PET-MAD-S 1.6 (machine-learned potential) gives Zr₂Hf₂Si₃Ge in Pm, monoclinic a volume of 17.6 A^3/atom.
PBE+D3(BJ) predicts that Pt₃TiS₆Se₂ in P3m1, trigonal has a formation enthalpy of -0.65 eV atom⁻¹.
PBE+D3(BJ) gives MoWS₂Se₂ in Pm, monoclinic a bulk modulus B of 61 GPa.
Measurements on SnO2 (P42/mnm) find a volume of 11.97 Å³/atom (diffraction). CHGNet 0.3.0+D3(BJ) (machine-learned potential) predicts that scrutinyite-type SnO₂ has a volume of 12.2 A^3/atom.
DFT-PBE predicts that Fe₂BiTiO₆ in R3, rhombohedral has a formation enthalpy of -1.65 eV atom⁻¹.
As measured, TiO2 (tetragonal) at ambient pressure has a density of 4.26 g/cm³ (colourless tetragonal form). DFT-PBE predicts that fluorite TiO₂ in Fm3̄m, cubic (at 6 GPa) has a unit-cell parameter a of 4.793 Å, a ρ_calc of 4.818 g/cm^3, a ⟨d_NN⟩ of 2.075 Å and a mean Ti-site bond distance (CN = 8) of 2.075 Å.
optB88-vdW gives Ti4InAl3 in Cmmm an average DOS within approximately ±0.2 eV of the Fermi level of 0.871 states/eV per atom.
PET-OMAD-S (machine-learned potential) gives W2VGe2Si4 in C2/m a formation enthalpy of -0.34 eV atom⁻¹.
HSE06@PBE predicts that AgRb₅Se₃ in P6̄2m, hexagonal has a theoretical energy band gap of 1.67 eV.
DFT-PBE predicts that Ni₆Rh₆La₄Si in Im3̄m, cubic has a volume of 16.6 A^3/atom.
PBE+U predicts that CoMgCs₂F₆ in P4/mmm, tetragonal has a volume of 15.5 A^3/atom.
PET-OMAD-S (machine-learned potential) predicts that Ga₃AsSb₂ in Imm2, orthorhombic (-2.4% uniaxial strain along [100], other dimensions held) has a lowest optical phonon frequency at Γ (imaginary shown as negative) of 54.06 1/cm.